Calculated properties

Within hybrid DFT (HSE06), Pd2La2O5 in P42/m is found to have a calculated minimum vertical gap between the valence and conduction bands of 2.98 eV and a calculated band gap with SOC of 2.86 eV.
the (10-11) SnLiS2 surface in R-3m was studied in r2SCAN+rVV10, where its surface formation energy equals 0.3 J/m2.
the (100) Pd6FeTa surface in P4/mmm was studied in DFT (r2SCAN), where its surface formation energy equals 2.0 J/m2.
Within r2SCAN+U, MnSe2O5 in C2/c is found to have a volume per atom of 14 Å^3/atom. In experiments on MnSe2O5 (Pbcn), the volume is 14.21 Å³/atom (diffraction).
the (010) SnZnCu2Se2S2 surface in Fmm2 was studied in DFT (r2SCAN) (remark: may be polar), where its surface formation energy equals 0.5 J/m2.
Within DFT (r2SCAN), EuMg2H6 in P4/mmm is found to have a density of 3.10 g/cm^3, an energy above the lowest-energy combination of other phases of -4 meV atom⁻¹, a cohesive energy Ec of 2.60 eV/atom and a DOS at the Fermi level of 0.01 per eV per atom.
Within hybrid DFT (HSE06), V3MnLi2O8 in R3 is found to have a magnetic moment of 0.0 Bohr magnetons per atom.
Within DFT (r2SCAN), MoTi5N6 in P63/mmc is found to have a density of 6.07 g/cm^3, an energy above the lowest-energy combination of other phases of 60 meV atom⁻¹, a cohesive energy Ec of 6.46 eV/atom and a DOS at the Fermi level of 0.48 per eV per atom.
The (101) surface of Pb2ZrTiO6 in P4mm was studied in DFT (r2SCAN), where its surface formation energy equals 1.0 J/m2.
V12O29 in C2/m was studied in r2SCAN+U (remark: the magnetic order is undecided), where its largest local moment equals 0.55 μ_B, its volume magnetization μ0M equals 0.05 T and its absolute value of the spin polarization at EF equals 97 %.
PrMnCoSi2 in I-4m2 (double counting: fixed, bands: pbesol, kelvin: 600) was studied in PBEsol+DMFT at 600 K with a fixed double counting (remark: 4f levels left out; 4f moments left out), where its magnetic-ion contribution to the states at the poorer edge of the DMFT gap (0 if there is no gap or a wide band sets it) equals 0.00 % and its DMFT lasting moment m averaged over the Mn sites equals 2.46 μ_B.
Within DFT (r2SCAN), the (301) surface plane of LiZnPS4 (lithium zinc thiophosphate) in I-4 is found to have a surface formation energy of 0.3 J/m2.
the (001) In2Ti6O surface in C2/m was studied in DFT (r2SCAN), where its surface formation energy equals 1.6 J/m2.
YAgTe2 in P-421m was studied in r2SCAN+rVV10, where its calculated minimum vertical gap between the valence and conduction bands equals 1.10 eV.
Within DFT (r2SCAN), the (10-1) Bi2AuNa2 surface in C2/m is found to have a work function of 3.5 eV.
Within DFT (r2SCAN), VP2 (vanadium diphosphide) in C2/m is found to have a fully quasi-harmonic mean linear thermal expansivity at T = 300 K computed with r2SCAN of 7.3 ppm/K and a proportion of the positive part of the thermal expansion coefficient α at 300 K cancelled by phonons with Grüneisen parameter γ < 0, from the r2SCAN functional of 0.00 %.